Simulation summary

Ti2Ga3 (P4/m) by derived from the RPA on formation and cohesion (on PBEsol's orbitals) → RPA-calculated compound formation energy ΔEf per Ga -0.83 eV
ThCr2Si2-type LaNi2As2 by GGA-PBEsol → mass density 8.07 g/cm3, electronic density of states at the Fermi level N(EF) 0.42 per eV per atom
Li5CrMn3Sb4 (Cm) by r²SCAN → ΔHf -0.5 eV/atom
Fe2OCl4 (Pmmn) by r²SCAN → total magnetic moment per atom 0.0 μB per atom
Nb2Mo2O11 (C2) by r²SCAN → ΔHf -2.4 eV/atom
Rb2AlTi2BO8 (P3) by r²SCAN → ΔHf -2.9 eV/atom
cubic perovskite EuHfO3 by r²SCAN → ΔHf -3.6 eV/atom
double perovskite Sr2FeIrO6 (C2/m) by r²SCAN → atomic volume 12 Å³/atom
Li2IBr (R-3m) by r²SCAN → total magnetic moment per atom 0.0 μB per atom
FeB2O4 (I-4) by r²SCAN+U → maximum atomic magnetic moment μ_max 3.44 μB, net magnetization 0.00 T, energy change from FM to the most stable non-FM ordering -14 meV per magnetic atom
UFeRuSi2 (P4/nmm) by r²SCAN → mass density 9.36 g/cm3, cohesive energy Ec 5.76 eV/atom, electronic density of states at the Fermi level N(EF) 0.578 per eV per atom
Be2ScF7 (Cmmm) by GGA-PBE → ΔHf -3.5 eV/atom
CaHg2 (P6/mmm) by r²SCAN → ΔHf -0.5 eV/atom; vs measured: CaHg2 (phase not stated): formation enthalpy = -169 kJ/mol (298 K, Knudsen effusion mass spectrometry)
CoCrCl4 (P21212) by r²SCAN+U+rVV10 → ΔHf -1.2 eV/atom
GaSi2Se (P-3m1) by GGA-PBE → total magnetic moment per atom 0.0 μB per atom
NaFeS2 (R-3m) by r²SCAN → atomic volume 18 Å³/atom; vs measured: NaFeS2 (I222): volume = 22.84 Å³/atom (diffraction)
PbMgMn2O6 (R-3) by r²SCAN+rVV10 → mass density 5.99 g/cm3, energy above the lowest-energy combination of other phases 9 meV per atom, cohesive energy Ec 5.04 eV/atom
TlTmTe2 (R-3m) by r²SCAN+rVV10 → ΔHf -1.2 eV/atom
layered perovskite Sr2Nb2O7 (Cmc21) by r²SCAN → atomic volume 14 Å³/atom; vs measured: volume = 13.58 Å³/atom (diffraction)
Ba2MnTeO6 (Fm-3m) by GGA-PBE → mass density 6.52 g/cm3, energy above the lowest-energy combination of other phases 131 meV per atom, cohesive energy Ec 4.87 eV/atom, electronic density of states at the Fermi level N(EF) 0.06 per eV per atom
NbBO4 (I41/amd) by DD-r²SCANH with spin-orbit coupling → calculated electronic band gap 4.7 eV
SmRhTe (F-43m) by GGA-PBE (remark: 4f moments left out) → total magnetic moment per atom 0.0 μB per atom
CaCd2Si2 (I4/mmm) by r²SCAN → mass density 4.95 g/cm3, energy above the lowest-energy combination of other phases 91 meV per atom, cohesive energy Ec 2.89 eV/atom, electronic density of states at the Fermi level N(EF) 0.34 per eV per atom
V2SiO7 (P42/m) by r²SCAN+U → total magnetic moment per atom 0.0 μB per atom
K2Li3I5 (Immm) by r²SCAN+rVV10 → mass density 3.52 g/cm3, cohesive energy Ec 2.82 eV/atom
BaI2 (P-62m) by r²SCAN → ΔHf -2.1 eV/atom; vs measured: BaI2 (PbCl2 type, Pnma): formation enthalpy = -144 kcal/mol (298 K)
MgNiTi2O6 (R3) by r²SCAN+U → mass density 4.48 g/cm3, energy above the lowest-energy combination of other phases -3 meV per atom
LiBS2O8 (Pc) by r²SCAN → calculated minimum direct energy gap 7.32 eV
Li2B2S5 (Fmm2) by r²SCAN → modulus of rigidity (G) 7.8 GPa
SrBiO3 (R-3) by r²SCAN+U → atomic volume 16 Å³/atom; vs measured: SrBiO3 (P21/c): volume = 15.38 Å³/atom (diffraction)
La4N2S3 (Pnnm) by r²SCAN → atomic volume 24 Å³/atom
Ag5(PO4)Se (P4/nmm) by r²SCAN → ΔHf -1.0 eV/atom